- chalcopyrite CuBS2, carriers: electrons: full matrix elements in PBEsol, on HSE06's bands electron mobility from full matrix elements 810 cm²/(V s)
- tetragonal CaPb4Se5 in P4/nmm: r²SCAN+rVV10 formation energy -0.99 eV/atom
- monoclinic Lu3ZrN4 in C2/m: DFT (r2SCAN) volume 12.8 Å³/atom
- (120)-oriented orthorhombic MgGa2SiAs4 surface in P222_1: r²SCAN+rVV10 surface energy 0.79 J/m2
- kamiokite (Fe2Mo3O8): r²SCAN+U calculated band gap 1.56 eV; vs experiment: band gap 1.08 eV (300 K, ellipsometry)
- hexagonal WOsB4 in P-6m2: time-dependent LDA main peak of electron energy loss by TDDFT 27.1 eV
- rhombohedral Zr2Ta3C4O in R-3m: PBEsol with the coupling to phonons Sommerfeld coefficient γ 16.16 mJ/(mol K²)
- (131)-oriented orthorhombic YCuGaSi surface in Cmcm: DFT (r2SCAN) work function 4.22 eV
- monoclinic Sn27O52 in P2/m, gap: G0W0, wavelength: 589, thickness: 500: r²SCAN with independent particles and G0W0's gap, at long wavelengths long-wave refractive index by independent particles 1.91, long-wave birefringence by independent particles 0.116
- L12 ScAl3: phonons alone in PBEsol, at 300 K mean free path of electrons at 300 K 22.2 nm
- (10-11)-oriented rhombohedral TiSn3O5 surface in R3: r²SCAN+rVV10 (remark: may be polar) surface energy 0.89 J/m2
- Ho3Tm in P-6m2: DFT (r2SCAN) (remark: 4f moments left out) largest atomic moment 0.30 μB, magnetisation 0.00 T, size of the spin polarisation at Fermi level 0.00 %
- (114)-oriented tetragonal BeZn2SnP2Te2 surface in P-4m2: r²SCAN+rVV10 ionization energy 5.42 eV
- monoclinic PbSnW2O8 in P2_1: r²SCAN+rVV10 volume 15.9 Å³/atom
- triclinic Li3ScTi4Co2Ni3Ge5 in P1: r²SCAN+rVV10 energy above competing phases 11 meV/atom, cohesive energy 4.72 eV/atom
- LiTa2N3 in P63/mcm: DFT (r2SCAN) shear modulus 184 GPa, Young's modulus 445 GPa
- tetragonal Bi2ZnO6 in P4_2/mnm, temperature: 300, grain: 50: Boltzmann equation in r²SCAN (remark: without scattering by electrons) mean lattice thermal conductivity at 300 K by the Boltzmann equation in r2SCAN 7.82 W/(m K), lattice thermal conductivity in its worst direction at 300 K by the Boltzmann equation in r2SCAN 7.60 W/(m K), ratio of the best direction's lattice thermal conductivity to the worst's at 300 K by the Boltzmann equation in r2SCAN 1.04, mean lattice thermal conductivity in r2SCAN at 300 K in grains of 50 nm 4.5 W/(m K)
- Mo3N4 in Pnnm: DFT (r2SCAN) largest atomic moment 0.78 μB, magnetisation 0.00 T, size of the spin polarisation at Fermi level 0.00 %, lead of parallel spins over the best other order -111 meV per magnetic atom
- orthorhombic HgV2O6 in Pbcn: r²SCAN+D4 density 6.51 g/cm³, energy above competing phases 26 meV/atom
- cubic Bi4Ti3O12 in I-43d: DFT (r2SCAN) density 6.19 g/cm³, energy above competing phases 34 meV/atom, cohesive energy 5.27 eV/atom; vs experiment: Bi4Ti3O12 (orthorhombic, Aea2): density 7.85 g/cm³
- monoclinic AlTi(BO3)2 in P2/c: r²SCAN+U density 3.67 g/cm³, energy above competing phases 16 meV/atom
- AlNb3O6 in P6322: hybrid DFT (HSE06) calculated band gap 2.03 eV
- (111)-oriented cubic LaPd surface in Pm-3m: DFT (r2SCAN) surface energy 0.90 J/m2
- tetragonal HfGeO4 in I4_1/amd, temperature: 300: DFT (r2SCAN) lattice thermal conductivity in its best direction at 300 K by the Boltzmann equation in r2SCAN 14.38 W/(m K), mean lattice thermal conductivity with one isotope of each element at 300 K by the Boltzmann equation in r2SCAN 13.07 W/(m K), share of the heat-carrying phonons' scattering that is by four-phonon collisions at 300 K by the Boltzmann equation in r2SCAN 3.9 %, free path beyond which half of the heat is carried at 300 K by the Boltzmann equation in r2SCAN 49.7 nm, lattice thermal conductivity along a at 300 K by the Boltzmann equation in r2SCAN 12.28 W/(m K), lattice thermal conductivity along b at 300 K by the Boltzmann equation in r2SCAN 12.28 W/(m K)